Simulation summary

We ran r²SCAN on BaSr3In4As4 (I4mm) and found that its volume is 31.8 Å³ per atom. When Ta₂Te₂Se₃S₃ (#5) ((2,2) superlattice) is calculated with PET-MAD-S 1.6 (machine-learned potential), the volume is 24.1 Å³ per atom. When W₂IrPt (#10) ((4,4) superlattice) is calculated with SevenNet-0 (machine-learned potential), the volume is 15.4 Å³ per atom. When Co₄Fe₂AlGa (#123) ((1,1) superlattice) is calculated with PET-OMat-S (machine-learned potential), the volume is 11.6 Å³ per atom. When LaCuAu₂ (#63) is calculated with r²SCAN, the volume is 21.6 Å³ per atom. We ran r²SCAN on TaNbAl6 (P4/mmm) (1 + 1 superlattice) and found that its volume is 15.7 Å³ per atom. We ran PBEsol on Ta (Im-3m) and found that its volume is 17.7 Å³ per atom. Experimentally, it has a volume of 18.01 Å³/atom (diffraction). When Co₂InS₂ (#139) is calculated with MS-PBEl, the volume is 17.4 Å³ per atom. We ran MS-PBEl on TaWAs₂ (#26) ((1,1) superlattice) and found that its volume is 16.8 Å³ per atom. We ran r²SCAN on CaAg₂Ge₂ (#139) and found that its volume is 20.4 Å³ per atom. When it is measured, the volume is 20.49 Å³/atom (diffraction). We ran PBEsol on W₈CoNi (#85) ((2,2) superlattice) and found that its volume is 14.8 Å³ per atom. When CuAuNiSn2 (P3m1) is calculated with PBEsol, the volume is 17.3 Å³ per atom. We ran r²SCAN on AlGaTe₂ (#129) ((4,4) superlattice) and found that its volume is 25.3 Å³ per atom. We ran MACE-MPA-0 (machine-learned potential) on Ta₂NiRh (#10) ((2,2) superlattice) and found that its volume is 15.2 Å³ per atom. We ran MACE-MPA-0 (machine-learned potential) on YSc₂Pd₃ (#123) and found that its volume is 19.3 Å³ per atom. When Co₂TeSeS₂ (#6) ((1,1) superlattice) is calculated with BEEF-vdW (remark: doubtful: the cells may be in different spin or electronic states, so their differences needn't come from the stated change), the volume is 17.2 Å³ per atom. When MgZr₂ (#166) is calculated with PBEsol, the volume is 22.6 Å³ per atom. When orthorhombic TiNiSi is calculated with PET-OMat-S (machine-learned potential), the volume is 13.2 Å³ per atom. Experimentally, it has a volume of 13.19 Å³/atom (diffraction). When ScGaNb₂O₈ (#2) ((2,2) superlattice) is calculated with MACE-MPA-0 (machine-learned potential), the volume is 11.6 Å³ per atom. When MgZnS2 (P3m1) (3 + 3 superlattice) is calculated with PBEsol, the volume is 20.8 Å³ per atom. We ran HSE06 on La₂Lu₂SiGeO (#123) ((2,2) superlattice) and found that its volume is 23.4 Å³ per atom. When Ta3Te (Pm-3n) is calculated with PET-MAD-S 1.6 (machine-learned potential), the volume is 18.2 Å³ per atom. When Ti₃Ge (#63) is calculated with r²SCAN, the volume is 15.9 Å³ per atom. When HfZrTiN (#8) ((1,1) superlattice) is calculated with BEEF-vdW, the volume is 16.5 Å³ per atom. We ran PBEsol on BaAuP (#119) and found that its volume is 24.8 Å³ per atom. We ran PET-OMat-S (machine-learned potential) on TiAu5 (Cmmm) and found that its volume is 17.7 Å³ per atom. When LiAgP2 (Cc) is calculated with MACE-MPA-0 (machine-learned potential) (remark: doubtful), the volume is 17.9 Å³ per atom. We ran PET-MAD-S 1.6 (machine-learned potential) on SrPt2GeSi (P4/nmm) and found that its volume is 19.1 Å³ per atom. We ran PBEsol on CsKRbAu₃As₂ (#166) ((2,2) superlattice) and found that its volume is 28.9 Å³ per atom. When VAu2 (Immm) is calculated with r²SCAN (remark: doubtful: it relaxed to a cell whose proportions differ from the given one's by over 8%), the volume is 16.7 Å³ per atom. As measured, VAu2 (Cmcm) has a volume of 15.93 Å³/atom (diffraction). When Cr4BC (P4/mbm) (2 + 2 superlattice) is calculated with SevenNet-0 (machine-learned potential), the volume is 9.1 Å³ per atom. When magnesium titanium trioxide (MgTiO₃) (#63) is calculated with r²SCAN, the volume is 9.7 Å³ per atom. Experimentally, MgTiO3 (R-3) has a volume of 10.25 Å³/atom (diffraction).